r2SCAN gives lithium holmium cadmium phosphide (LiHoCdP₂) [P3m1] a volume per atom of 20 Å³/atom.
HSE06 gives Ag₄CdFe₂SnO₈ [C2/m] a calculated E_gap of 2.1 eV.
HSE06 predicts that Na2CuO2 [Cmc21] (remark: the magnetic order is undecided) has a largest local moment of 0.68 Bohr magnetons, a magnetization of 0.19 T and an E(lowest non-FM order) − E(FM) of 0.0 meV per magnetic atom.
r2SCAN predicts that intermetallic TiVFe₂Ru₄ [P4/mmm] has a K_0 of 239 GPa.
r2SCAN+U+rVV10 gives Mn₂SnSiO₆ [I2₁2₁2₁] a magnetization M of 0.0 μB per atom.
r2SCAN+U+rVV10 predicts that CoB₂O₃F(NO₃) [R3] (remark: the magnetic order is undecided) has a magnetization M of 0.3 μB per atom.
r2SCAN gives nickel gallium oxide (NiGa₃O₃) [P321] a crystallographic density D_x of 6.85 g/cc, a formation energy ΔE_cp relative to the most competing phases of 46 meV atom⁻¹, a cohesive energy of the solid of 4.66 eV atom⁻¹ and an electronic density of states at the Fermi level N(E_F) of 0.17 per eV per atom.
r2SCAN predicts that lanthanum gold silicide (La₃Au₅Si₂) [P6̄m2] has a magnetization M of 0.0 μB per atom.
r2SCAN predicts that intermetallic MnFe₂CoPt₄ [P4/mmm] (remark: the magnetic order is undecided) has a magnetization M of 0.7 μB per atom.
HSE06 predicts that AlPO₄ [P4̄3m] has a calculated smallest valence-to-conduction band separation at the same k-point of 7.95 eV.
r2SCAN+rVV10 gives AgAuCF₆ [P1̄] a heat of formation of -1.6 eV atom⁻¹.
derived from r2SCAN and from the RPA on formation and cohesion (on r2SCAN's orbitals) predicts that Sc₃SiS₂ [Immm] has a ΔE_f(RPA) − ΔE_f(DFT) of 0.07 eV atom⁻¹.
r2SCAN gives intermetallic Mn₂Ru₂Al [I4/mmm] a volume per atom of 14 Å³/atom.
r2SCAN gives monoclinic HfO₂ a heat of formation of -3.8 eV atom⁻¹. Experiment gives HfO2 (P21/c) a formation enthalpy of -1113 kJ/mol (monoclinic, 298 K).
r2SCAN+rVV10 predicts that Gd2PdAuSe5 [P21/m] (remark: the magnetic order is undecided) has a largest local moment of 7.01 Bohr magnetons, a magnetization of 0.00 T, a magnitude of the spin polarization at the Fermi level of 0.00 % and an E(lowest non-FM order) − E(FM) of -3 meV per magnetic atom.
r2SCAN gives vanadium cobalt boride (VCoB₄) [R3m] a crystallographic density D_x of 5.38 g/cc, a formation energy ΔE_cp relative to the most competing phases of 143 meV atom⁻¹, a cohesive energy of the solid of 6.05 eV atom⁻¹ and an electronic density of states at the Fermi level N(E_F) of 0.38 per eV per atom.
r2SCAN predicts that titanium molybdenum sulfide (TiMo₂S₄) [C2/m] has a crystallographic density D_x of 5.18 g/cc, a formation energy ΔE_cp relative to the most competing phases of 56 meV atom⁻¹, a cohesive energy of the solid of 5.01 eV atom⁻¹ and an electronic density of states at the Fermi level N(E_F) of 0.22 per eV per atom.
r2SCAN gives lanthanum copper oxide (LaCu₃O₆) [P2₁/c] a volume per atom of 12 Å³/atom.
r2SCAN gives the (10-11) surface of MoAl5 [P6322] a surface energy per unit area of 1.6 J/m2.
r2SCAN+U gives iron oxide (Fe₂O₃) [Pmma] a G of 59 GPa and a Young modulus of 157 GPa. In experiments on Fe2O3 (R-3c), the Young's modulus is 228 GPa (298 K). In experiments on Fe2O3 (hematite, R-3c), the shear modulus is 92.8 GPa (298 K).
a learned potential, on a structure that the potential relaxed and DFT didn't gives zinc arsenide (Zn₃As₂) [Pmma] a MLIP-relaxed volume (no DFT relaxation) of 20.39 Å³/atom, a MLIP formation energy (MLIP-relaxed structure, no DFT relaxation) of -0.158 eV atom⁻¹ and an energy relative to competing phases from a machine-learning potential, on a geometry optimized with the potential but not with DFT of 62 meV atom⁻¹. Measurements on Zn3As2 (I41/acd) find a formation enthalpy of -136.4 kJ/mol (emf of a molten-salt cell). Measurements on Zn3As2 (Pn-3m) find a volume of 19.61 Å³/atom (diffraction).
r2SCAN predicts that Cd3Cr9S16 [P-4m2] has a volume per atom of 19 Å³/atom.
r2SCAN predicts that scandium germanide (Sc₂Ge) [Pnma] has a heat of formation of -0.8 eV atom⁻¹.
r2SCAN+rVV10 predicts that SO [P2₁2₁2₁] has a calculated smallest valence-to-conduction band separation at the same k-point of 1.16 eV.
r2SCAN gives zinc beryllium nitride (Zn₂BeN₂) [P6₃/mmc] a crystallographic density D_x of 5.58 g/cc, a formation energy ΔE_cp relative to the most competing phases of 102 meV atom⁻¹ and a cohesive energy of the solid of 3.59 eV atom⁻¹.
r2SCAN predicts that Th4Mn2Ni8Be3Si3As4N4 [I4/mmm] has a volume per atom of 15 Å³/atom.
r2SCAN+rVV10 predicts that indium molybdenum oxide (In₂MoO₆) [Pbcn] has a G of 58.7 GPa and a Young modulus of 158 GPa.
r2SCAN+U predicts that strontium nickel oxide (Sr₃NiO₄) [I4/mmm] has a volume per atom of 15 Å³/atom.
r2SCAN gives NiAs-type IrTe a volume per atom of 20 Å³/atom. Experiment gives IrTe (P63/mmc) a volume of 18.09 Å³/atom (diffraction).
r2SCAN+rVV10 gives ScSb₃Te₆ [P2₁/m] a heat of formation of -0.5 eV atom⁻¹.
r2SCAN gives strontium gold aluminum arsenide (SrAu₅Al₂As) [R3m] a volume per atom of 21 Å³/atom.
r2SCAN+rVV10 predicts that Mg₃SbP [R3̄] has a heat of formation of -0.6 eV atom⁻¹.